Computed values

Compound, Space group, System, Theory, Remark, Result, measured
CuVS2 (copper vanadium sulfide), P-3m1, -, DFT-LDA, not the ground state; doubtful: it includes the strain energy of another functional's geometry, E_f -0.71 eV atom⁻¹, -
cubic O3SrTi, Pm-3m, -, SevenNet-0 (machine-learned potential), -, shear modulus (VRH average) 98.94 GPa; modulus of elasticity (Hill average) 247.8 GPa; c11 302.2 GPa; c12 99.18 GPa; c44 97.28 GPa, "shear modulus 116.78 GPa (perovskite, cubic, 298 K, Hill average of single-crystal constants, ultrasonic pulse), Young's modulus 285 GPa, C11 318.1 GPa (cubic, single crystal), C12 100.64 GPa (cubic, single crystal, 298 K), C44 120.8 GPa (cubic perovskite, single crystal, 295 K, resonant ultrasound spectroscopy)"
Ca2Mg2Fe6O13, Pm, -, r2SCAN meta-GGA, -, net magnetic moment μ 0.44 μ_B/atom, -
CdCl2F2Na2, P4/mmm, -, r2SCAN+D3(BJ), -, volume per atom 23.4 Å³ per atom, -
Ti2MnRu intermetallic, P4/mmm, -, SevenNet-l3i5 (machine-learned potential), -, lowest zone-centre optic mode frequency (negative when imaginary) 136.5 cm⁻¹, -
ScGa2AlO6 (scandium gallium aluminum oxide), R3, -, DFT (PBEsol), -, conduction-band effective mass 0.37 m0, -
MoPtSe2Te2, P3m1, -, SevenNet-l3i5 (machine-learned potential), doubtful: it includes the strain energy of another functional's geometry, E_f -0.28 eV atom⁻¹, -
PbSSnTe, Pmn2_1, under biaxial strain of -3% in the (010) plane, r2SCAN+rVV10, doubtful: so small a gap may close between the k-points, calculated band-gap energy 0.06 eV, -